Calculated properties

Within GGA-PBEsol, the ordered In₀.₂Al₀.₈P₀.₆As₀.₄(1 0 0) surface (space group Imm2, #44) (film thickness 8.0 Å) is found to have a computed band gap of 1.07 eV.

Within r2SCAN meta-GGA, the CsCNS(1 0 0) surface (space group Pnma, #62) (film thickness 4.0 Å) is found to have a computed band gap of 4.95 eV.

Within HSE06@PBE, GeSiO4 (space group P21/c) is found to have a computed band gap of 4.57 eV.

Within GGA-PBEsol, the GeSi₅(0 1 0) surface (space group Imm2, #44) (H-terminated 11.6 Å slab) is found to have a computed band gap of 0.84 eV.

Within RPBE, ordered Sc₂Mg₀.₅Zn₀.₅S₄ (space group F4̄3m, #216) is found to have a computed band gap of 1.10 eV.

A (110) thin film of ThSiO₄ (film thickness ~13 Å) was studied in HSE06 hybrid DFT, where its computed band gap equals 5.92 eV.

As measured, bulk As2Se3 (amorphous) has an optical gap of 1.76 eV (300 K, liquid quenched). Within HSE06@PBE, a 2D slab of As₂Se₃ (space group C2/m, #12) (2 layers thick) is found to have a computed band gap of 1.23 eV.

Within PW91, a (001) thin film of Al₅Co (~13 Å thick ({111} of the parent cubic lattice), outermost Al replaced by Fe) is found to have a computed band gap of 0.00 eV.

alpha-quartz-type GaAsO4 (space group P3121) was studied in HSE06 hybrid DFT, where its computed band gap equals 5.40 eV.

Within WC, the NiPt₃Fe₂(0 0 1) surface (space group P2/m, #10) (film thickness 19.8 Å) is found to have a computed band gap of 0.00 eV.

Within optB88-vdW, the ScLa₃(1 0 0) surface (space group Imm2, #44) (film thickness 7.2 Å) is found to have a computed band gap of 0.00 eV.

A 2D slab of ordered MoS₀.₅Se₁.₅ (space group Cm, #8) (3 layers thick) was studied in optB88-vdW, where its computed band gap equals 0.71 eV.

KAlMo2O8 (space group P-3m1) was studied in HSE06@PBE, where its computed band gap equals 5.67 eV.

GaSrSiH (space group P3m1, #156) was studied in r2SCAN meta-GGA, where its computed band gap equals 0.70 eV.

the ordered Ga₀.₅Al₀.₅Sb(0 1 0) surface (space group Cm, #8) (film thickness 11.0 Å) was studied in WC, where its computed band gap equals 0.00 eV.

When SnS2 (P-3m1) is measured, the band gap is 2.27 eV (monolayer). A sheet of 2H-SnS2 (space group P-3m1) (3 layers) was studied in HSE06 hybrid DFT, where its computed band gap equals 2.28 eV.

In the lab, Al2O3 (C2/m) shows a band gap of 7.4 eV (θ). theta-Al₂O₃ was studied in HSE06@PBE, where its computed band gap equals 6.47 eV.

Within mBJ, In6AlGaN8 (space group Cm) is found to have a computed band gap of 1.17 eV.

Experimentally, GaTe0.5Se0.5 (alloy, monoclinic, C2/m) has a band gap of 1.8 eV (nanostructure, photoluminescence). ordered GaTe₀.₅Se₀.₅ (space group P3m1, #156) was studied in r2SCAN+D3(BJ), where its computed band gap equals 0.74 eV.

Within HSE06 hybrid DFT, the (001) surface of TiGe2O6 (space group C2) (11.6 Å film) is found to have a computed band gap of 5.33 eV.

the InBP₂(112̄0) surface (space group P3m1, #156) (film thickness 3.7 Å) was studied in GGA-PBE, where its computed band gap equals 0.91 eV.

Within HSE06+D3(BJ), Bi₃SbS₂Te₄ (space group Cm, #8) is found to have a computed band gap of 0.71 eV.

A 2D slab of VHfS₄ was studied in GGA-PBE, where its computed band gap equals 0.00 eV.

As measured, bulk Na3PS4 (P-421c) has a band gap of 4.05 eV (powder, UV-vis diffuse reflectance). Within GGA-PBEsol, the c-Na₃PS₄(0 0 1) surface (film thickness 6.9 Å) is found to have a computed band gap of 2.67 eV.